Computed values

* Sc2Ge2S5 (space group P-3m1), sheet, 2 layers: rev-vdW-DF2 mean NN distance 2.596 Å, vertical distance between the top and bottom atoms 27.30 Å, mean layer spacing 15.16 Å
* ordered In0.8Ga0.2Sb0.6As0.4 (space group Cm): WC (remark: doubtful: it includes the strain energy of another functional's geometry) formation energy -0.1 eV/atom
* In4Sb3As (space group I-42m): r2SCAN+SOC (remark: doubtful: it includes the strain energy of another functional's geometry) formation energy referenced to the I-4m2 phases of InSb and InAs 7.233 meV atom⁻¹
* Cu-Ga-Sn compound Cu6GaSn (space group P-6m2), neutral H_i defect, 24-atom simulation cell, with respect to the elemental phases: WC (remark: doubtful: it includes the strain energy of another functional's geometry) formation energy 0.4 eV
* W-Mo compound W2Mo (space group Fmmm), (001) face, 20.0 Å thin film: EAM (force field) surface energy γ 2.7 J/m2
* nickel disilicide (110) (space group Fm-3m), 9.6 Å thin film: DFT-LDA near-Fermi-level density of states (DOS, window half-width ≈ 0.2 eV) 0.271 states/eV per atom
* Ni-Fe compound NiFe (space group P-6m2), (11-20) face, 7.5 Å thin film: GGA-PBE mean NN distance 2.444 Å, slab thickness between the outermost nuclei 6.184 Å, smallest interatomic separation 2.440 Å
* V-Zn compound VZn3 (space group Pm-3m), Al_Zn defect, 1 out of 24: DFT-LDA substitution energy -0.5 eV
* hafnium carbide (Hf6C5) (space group C2/m), (110) face, 14.1 Å thin film: GGA-PBE mean NN distance 2.204 Å, slab thickness between the outermost nuclei 13.06 Å, smallest interatomic separation 2.102 Å
* ordered Zr0.25Ti0.75O2 (100) (space group Cmmm), 9.7 Å thin film: DFT-LDA mean NN distance 1.879 Å, slab thickness between the outermost nuclei 9.004 Å, smallest interatomic separation 1.773 Å
* Sn2GeZnO4 (space group Pm): rVV10 theoretical density 5.207 g/cm^3, mean NN distance 2.063 Å, cell length a 4.769 Å, b 4.035 Å, c-axis lattice parameter 7.283 Å, interaxial angle β in the conventional cell 91.04 deg
* HfSi3O8 (space group C2/m), N_O defect (site 2 of 3), 6.25% N doping: GGA-PBEsol net spin magnetic moment per cell 0.999 μB, largest local magnetic moment (spin contribution) 0.489 μB
* hafnium dioxide (100) (space group Pca21), 10.5 Å thin film: HSE06@PBE EA 2.3 eV; vs experimental value: HfO2 (phase not stated): electron affinity 2.7 eV
* Na4Li2CdCl8 (space group I4/mmm): GGA-PBE formation energy -1.7 eV/atom
* Ag4In7Bi (space group Amm2), Cd substituting for In (site 2 of 5), 14.3% Cd: optB88-vdW (remark: doubtful) near-Fermi-level density of states (DOS, window half-width ≈ 0.4 eV) 0.355 states/eV per atom
* Pd-Cd compound PdCd3 (space group Pm-3m), (111) face, 9.6 Å thin film: GGA-PBEsol mean NN distance 2.829 Å, slab thickness between the outermost nuclei 7.599 Å, smallest interatomic separation 2.771 Å
* Y-Ga compound YGa2 (space group P6/mmm), (11-20) face, 6.3 Å thin film: r²SCAN near-Fermi-level density of states (DOS, window half-width ≈ 0.2 eV) 0.715 states/eV per atom
* ordered Sb2Se1.5Te1.5 (space group Pm), sheet, 2-layer: MACE-MPA-0+D3(BJ) (machine-learned potential) cleavage energy 0.5 J/m2
* lithium manganese arsenide (LiMnAs) (space group P4/nmm), (100) face, 9.6 Å thin film: r²SCAN (remark: not the ground state; doubtful) workfunction 3.5 eV
* Si3Ge2Sn (100) (space group Imm2), 8.0 Å film with H-terminated surfaces: GGA-PBE (remark: doubtful: it includes the strain energy of another functional's geometry) surface formation energy with respect to the bulk and H2 molecules 0.236 J/m2
* cubic CsO4Cl: r²SCAN calculated energy gap 6.3 eV
* mitrofanovite Pt3Te4 (10-11), 6.9 Å thin film: GGA-PBEsol (remark: doubtful: it includes the strain energy of another functional's geometry) surface energy γ 0.8 J/m2
* strontium gallium nitride (Sr3GaN3) (space group P63/m): PW91 average volume per atom 20 Å³ per atom; vs experimental value: volume 19.25 Å³/atom (235 K, diffraction)
* ordered Hf0.25Zr0.75O2 (001) (space group Immm), 6.9 Å thin film: r²SCAN ionisation energy 7.7 eV
* Pb4C3Ge (11-20) (space group P3m1), 9.8 Å thin film: GGA-PBE ionisation energy 4.2 eV
* MoSi4C5 (space group P3m1): AM05 (remark: doubtful: the average over energy may be far from the value at the Fermi level itself, and can even change the other way) near-Fermi-level density of states (DOS, window half-width ≈ 0.4 eV) 0.216 states/eV per atom
* titanium nickel silicide (TiNiSi2) (space group Pmn21), (100) face, 3.8 Å thin film: GGA-PBE workfunction 4.5 eV
* ScNiSi (space group Pnma): PET-OMat-S (machine-learned potential) average volume per atom 15 Å³ per atom; vs experimental value: volume 14.81 Å³/atom (diffraction)
* Cu2O (space group Pn-3m), neutral O interstitial, 24-atom cell, Cu-rich: GGA-PBEsol formation energy 1.2 eV
* ordered HfGe0.5Si1.5 (100) (space group C2), 6.6 Å thin film: GGA-PBEsol near-Fermi-level density of states (DOS, window half-width ≈ 0.2 eV) 0.524 states/eV per atom
* SrCu2O3 (space group Pmmn), (100) surface, 6.0 Å film: r2SCAN+D4 (remark: doubtful) surface energy γ 1.2 J/m2
* SnSiO4 (space group Cmmm), (010) surface, 6.4 Å film: WC surface energy γ 1.1 J/m2